PET-OMat-S+D3(BJ) (machine-learned potential) run on InSb3Se3Te3 [Pm, monoclinic] finished: polycrystalline shear modulus in the Voigt-Reuss-Hill approximation = 18.98 GPa, polycrystalline Young's modulus (Hill) = 49.17 GPa, Voigt-Reuss-Hill Poisson ratio ν_VRH = 0.295
LDA run on ZnTe [F-43m], (110) surface, 13.1 Å film finished: electron affinity χ = 3.47 eV [lab value: ZnTe (F-43m): electron affinity = 3.53 eV]